{"compound": "cubic BaTiO3", "space_group": "Pm-3m", "method": "CHGNet 0.3.0 (machine-learned potential)", "mean atomic volume [A^3/atom]": 13, "experiment": "volume = 12.89 Å³/atom (diffraction)"}
{"compound": "ordered ReS1.25Se0.75", "space_group": "P3m1, #156", "method": "PBE+D3(BJ)", "mean atomic volume [A^3/atom]": 18}
{"compound": "vacancy-ordered double perovskite Rb2SnBr6", "system": "under biaxial strain of -2.25% in the (001) plane", "method": "DFT (PBEsol)", "mean atomic volume [A^3/atom]": 33}
{"compound": "ordered Sn0.5Si0.5O2", "space_group": "Pmn2_1, #31", "method": "DFT (PBE)", "mean atomic volume [A^3/atom]": 10}